Calculated properties

ReW$_5$Ta in Fmm2, orthorhombic was studied in HSE06, where its average DOS within approximately ±0.2 eV of the Fermi level equals 0.430 states/eV per atom.
WSbBi in I4/mmm, tetragonal (under uniaxial strain of +0.8% in the [001] direction) was studied in r²SCAN+rVV10, where its unit-cell edge length a equals 3.238 Å, its lattice parameter c equals 29.56 Å, its ρ$_{calc}$ equals 11.03 g cm⁻³, its average nearest-neighbor distance ⟨d$_{NN}$⟩ equals 2.879 Å, its shortest Sb–neighbor distance in the first coordination shell equals 2.942 Å and its longest Sb bond length in the first coordination shell equals 3.238 Å.
Within evGW@r²SCAN, B-tantala (under uniaxial strain of -1.5% in the [100] direction) is found to have a calculated minimum vertical band gap of 5.606 eV. Experiment gives unstrained Ta2O5 (Amm2) a band gap of 4.0 eV (powder, diffuse reflectance).
Within HSE06, Mg$_4$RbSb$_3$ in P4/mmm, tetragonal (under uniaxial strain of -1% in the [001] direction) is found to have a unit-cell edge length a of 4.719 Å, a lattice parameter c of 11.20 Å, a ρ$_{calc}$ of 3.648 g cm⁻³, an average nearest-neighbor distance ⟨d$_{NN}$⟩ of 2.988 Å, a shortest Sb–neighbor distance in the first coordination shell of 2.817 Å and a longest Sb bond length in the first coordination shell of 2.979 Å.